Computed values

compound, space group, system, theory, calculated band gap [eV], experiment
Sn7Sb, I-42m, on the lattice of Sn7Ge, LDA, 0.0, -
BrClCuLi4N, "Imm2, orthorhombic", -1% biaxial strain parallel to (010), GW (G0W0@r2SCAN), 2.0, -
HgPb6Se3Te4, "R3m, rhombohedral", -, HISS, 0.7, -
Ag2GaTi3, "P4/mmm, tetragonal", -, LDA, 0.0, -
LiPt2Zn3Zr3, "P-62m, hexagonal", -, HISS, 0.0, -
L12 titanium trialuminide, "Pm-3m, cubic", +3% shear deformation between [110] and [001], PBEsol+DMFT, 0.0, "unstrained TiAl3 (phase not stated): band gap 0 eV (metallic, no gap)"
AuHfInIr, "F-43m, cubic", -, HSE06, 0.0, -
iron monoboride (FeB), "P-6m2, hexagonal", +0.75% biaxial strain parallel to (11-20), HSE06, 0.0, "unstrained FeB (Pnma): band gap 0 eV (a metal, no gap)"
Ba4Pt2ZnCuSb4, Imm2, -2% uniaxial strain along [001], GGA-PBEsol, 0.0, -
LiLu2O6Ru, "P2_1/c, monoclinic", -, HISS, 3.2, -
half-Heusler PdSnTi, "F-43m, cubic", -, HSE06, 0.7, -
ZrSe2, P21/m, on the lattice of ZrS2, HSE06, 0.8, "unstrained ZrSe2 (P-3m1): band gap 1.12 eV (single crystal, optical absorption)"
cobalt antimony sulfide (CoSbS), "Pca2_1, orthorhombic", -, GGA-PBEsol, 0.4, "CoSbS (phase not stated): band gap 0.69 eV (from high-temperature resistivity, resistivity Arrhenius fit)"
P3Y2Zr, "I4/mmm, tetragonal", +0.5% biaxial strain parallel to (001), HSE06, 0.0, -
Cd3Se2Te4Zn3, "Cm, monoclinic", using the Cd3Zn3S2Te4 cell parameters, HSE06, 1.3, -
La2O6PdZn, "R-3, rhombohedral", -, evGW@r2SCAN, 3.6, -